{"compound": "trigonal WHfSSe3", "space_group": "P3m1", "method": "r2SCAN+D3(BJ)", "mean atomic volume [Å³/atom]": 21.9}
{"compound": "AlP", "space_group": "P-6m2", "method": "PET-OMAD-S (machine-learned potential)", "energy difference ΔE with respect to the wurtzite phase [meV/atom]": 400.9}
{"compound": "SiGe", "space_group": "P-3m1", "system": "+4.5% biaxial strain in the (0001) plane, other dimensions held", "method": "DFT-PBE", "total energy per atom referenced to zero strain [meV/atom]": 47.98, "⟨σ∥⟩ (tension positive) [GPa]": 7.000}
{"compound": "MoReSe4", "space_group": "P-6m2", "system": "at 1.5 GPa", "method": "rev-vdW-DF2", "D(E) averaged from about 0.2 eV below to about 0.2 eV above EF [states/eV per atom]": 0.571}
{"compound": "SnTe", "space_group": "R-3m", "system": "on the lattice of GeTe", "method": "DFT-HSE06", "calculated band gap [eV]": 0.00, "experimental value": "unstrained SnTe (NaCl type, Fm-3m): band gap = 0.18 eV (at L)"}
{"compound": "Hf2NbMoN4", "space_group": "P-6m2", "method": "DFT-PBEsol", "D(E) averaged from about 0.2 eV below to about 0.2 eV above EF [states/eV per atom]": 0.425}
{"compound": "tetragonal GeS2", "space_group": "I-42d", "system": "+1% uniaxial strain along [110]", "method": "DFT-PBE", "lattice constant a [Å]": 5.819, "c-axis length [Å]": 9.044, "density [g/cm3]": 2.966, "average nearest-neighbor distance ⟨dNN⟩ [Å]": 2.250, "shortest Ge nearest-neighbour distance [Å]": 2.250, "longest Ge–X distance (X = first-shell neighbor) [Å]": 2.251, "experimental value": "unstrained GeS2 (II, I-42d): a = 5.48, c = 9.14 Å; unstrained GeS2 (orthorhombic, Fdd2): density = 2.94 g/cm³ (287 K)"}
{"compound": "cubic LiAg2", "space_group": "Fd-3m", "system": "+2% biaxial strain in the (001) plane", "method": "WC", "calculated band gap [eV]": 0.00}
{"compound": "trigonal SrGe2Si2", "space_group": "P-3m1", "method": "MACE-MPA-0 (machine-learned potential)", "remark": "without LO-TO splitting", "highest phonon wavenumber at q = 0 (without LO–TO splitting) [cm-1]": 279}
{"compound": "rocksalt NaCl", "method": "r2SCAN+D3(BJ)", "remark": "without LO-TO splitting", "highest phonon wavenumber at q = 0 (without LO–TO splitting) [cm-1]": 190, "experimental value": "NaCl (Fm-3m): highest zone-centre phonon = 164 cm⁻¹ (film, far-infrared transmission)"}
{"compound": "L12 MnNi3", "space_group": "Pm-3m", "method": "DFT-r2SCAN", "total magnetic moment per atom [Bohr magnetons per atom]": 1.37, "experimental value": "saturation moment per atom = 1.02 μB (Cu3Au type (L1_2))"}
{"compound": "tetragonal ReCr2O6", "space_group": "P4_2/mnm", "method": "PBE+U", "total magnetic moment per atom [Bohr magnetons per atom]": 0.78}